DFT results

| formula | space group | case | expt. | functional | remark | result |
|---|---|---|---|---|---|---|
| ordered Ge0.5Si0.5O2 | P-421m | (001) surface, slab thickness = 11.2 Å | - | LDA | - | valence band maximum below the vacuum level 6.67 eV |
| YRu2GeSi | I4mm | (100) surface, 8.3 Å film | - | optB88-vdW | - | DOS within ~0.2 eV of EF 0.779 states/eV per atom |
| Sn4BiTe5 | I4/m | selenium on the tellurium site (Se_Te) (next to 1 Bi and 5 Sn), on 1 of 15 sublattice sites | - | LDA | - | energy of substitution -0.16 eV |
| Ir7SbSi10 | Cm | near configuration | - | HISS | doubtful: it includes the strain energy of another functional's geometry | E(pair) − E(isolated defects) -0.764 eV |
| V3W3Cr2 | Immm | - | - | HSE06 | - | DOS within ~0.2 eV of EF 0.458 states/eV per atom |
| MgLa2SiO6 | I4/m | (100) surface, slab thickness = 5.4 Å | - | HSE06 | - | mean nearest-neighbour distance 1.886 Å; z_max − z_min of the slab's atomic positions 4.662 Å; shortest interatomic distance 1.673 Å |
| SiSe2 | P-4m2 | sheet, 1 layer | - | rSCAN | - | conduction band minimum below the vacuum level 3.66 eV |
| LiNbO2 | P63/mmc | As substituting for Li, 1 in 8 | - | r2SCAN | - | lattice parameter a 2.914 Å; unit-cell edge length c 11.14 Å; average bond length at the dopant site (6 nearest neighbors) 2.397 Å; ΔV_atom/V_atom 7.588 % |
| Zr2GaSb3 | P-4m2 | niobium on the zirconium site (Nb_Zr), on 1 of 8 sublattice sites | - | PET-MAD-S 1.6 (machine-learned potential) | - | energy of substitution 1.01 eV |
| CsAcS2 | R3m | (11-20) surface, slab thickness = 6.6 Å | - | r2SCAN | - | valence band maximum below the vacuum level 3.95 eV |
| kesterite CZGeS | I-4 | calcium on the zinc site (Ca_Zn), on 1 of 5 sublattice sites | undoped Cu2ZnGeS4 (I-4): band gap = 2.07 eV (300 K, optical transmission) | HSE06 | - | calculated largest energy gap near the Fermi level 2.021 eV; calculated E_gap (HOMO-LUMO) 2.021 eV |
| MgCdSeTe | Cc | (010) surface, 8.8 Å film | - | r²SCAN+D3(BJ)-ATM | - | specific surface energy 0.44 J/m² |
| Mg2RhAl4Ge2 | C2/m | - | - | PBEsol | - | DOS within ~0.4 eV of EF 0.262 states/eV per atom |
| MgP2 | Cmce | - | - | HSE06 | - | lattice parameter a 7.425 Å; unit-cell edge length b 8.327 Å; unit-cell edge length c 10.85 Å |
| infinite-layer SrCuO2 | P4/mmm | barium on the strontium site (Ba_Sr), on 1 of 8 sublattice sites | - | TM | - | DOS within ~0.4 eV of EF 0.193 states/eV per atom |
| ordered Ca2NBr0.5I0.5 | R-3m | (11-20) surface, slab thickness = 9.3 Å | - | HISS+SOC | - | calculated smallest direct gap 2.219 eV |